Simulation summary

1. In5NP4 (space group R3m): HISS calculated band gap 0.21 eV
2. NpAl4 (space group C2/c), Ni dopant on an Al site (12-fold site), 1 in every 24 substituted: BEEF-vdW (remark: not the ground state; doubtful) total magnetic moment per cell 24.15 μB
3. G-phase MnAl12, vanadium dopant on a Mn site, 1 in every 4 substituted: r²SCAN+rVV10 electronic DOS in a window of about ±0.4 eV centered on the Fermi energy 0.318 states/eV per atom
4. MgTa2O6 (space group P42/mnm), Ge substituting for O (site 1 of 2), 1 in 24: HSE06 calculated largest E_g near the Fermi energy 2.460 eV, calculated E_LUMO − E_HOMO 1.324 eV [lab value: undoped MgTa2O6 (P42/mnm): band gap = 4.28 eV (absorption edge in optical transmission)]
5. Mg2TiRh4In (space group P4/mmm): HSE06 electronic DOS in a window of about ±0.4 eV centered on the Fermi energy 0.207 states/eV per atom
6. YRh2GaSi (space group P4/nmm), (100)-oriented surface, slab thickness = 4.1 Å: r2SCAN average nearest-neighbor distance 2.472 Å, z_max − z_min of the slab's atomic positions 2.332 Å, minimum interatomic distance 2.311 Å
7. Ca3Lu4O9 (space group R3): PBEsol+D3 (remark: doubtful: it includes the strain energy of another functional's geometry) heat of formation -3.55 eV per atom
8. ordered Mg0.25Hg0.25Zn0.5S (space group R3m), (11-20)-oriented surface, slab thickness = 5.9 Å: PBEsol electron affinity (EA) 3.80 eV